Simulation summary

When Zn3P2S8 (space group P-4n2) (on the r2SCAN structure) is calculated with G₀W₀@r²SCAN, plus r²SCAN's shift by spin-orbit coupling, the calculated bandgap energy is 4.12 eV. Measurements on it find a band gap of 3.12 eV (optical).
We ran DD-r²SCANH with spin-orbit coupling on scheelite-type BaMoO4 (space group I41/a) (on the r2SCAN structure) and found that its calculated bandgap energy is 7.05 eV. Experiment gives BaMoO4 (I41/a) an optical gap of 4.47 eV (scheelite, powder, ball-milled 30 min at 850 rpm, crystallite size 27 nm, UV-Vis absorption).
We ran r²SCANh on B1 lead(II) sulfide and found that its calculated bandgap energy is 1.01 eV. Measurements on PbS (Fm-3m) find a band gap of 0.41 eV (cubic, 298 K).
We ran HSE on SbTeI (space group C2/m) and found that its calculated bandgap energy is 1.33 eV. As measured, SbTeI (phase not stated) has an optical gap of 1.28 eV (in the basal plane, E perpendicular to c).
We ran HSE on monoclinic Tl$_{2}$BiP$_{2}$S$_{7}$ (space group No. 15) (after r2SCAN+rVV10 structural relaxation) and found that its calculated bandgap energy is 2.78 eV.
We ran r²SCAN0 on trigonal cesium antimony bromide (Cs$_{3}$Sb$_{2}$Br$_{9}$) (space group No. 164) (after r2SCAN+rVV10 structural relaxation) and found that its calculated bandgap energy is 3.15 eV. When Cs3Sb2Br9 (P-3m1) is measured, the optical gap is 2.3 eV (powder).
When orthorhombic Ba2SiO4 (space group Pnma) is calculated with BEEF-vdW, the calculated bandgap energy is 4.92 eV.
When chalcopyrite CdSiAs2 (space group I-42d) is calculated with PBE0, the calculated bandgap energy is 2.04 eV. As measured, it has a band gap of 1.6 eV.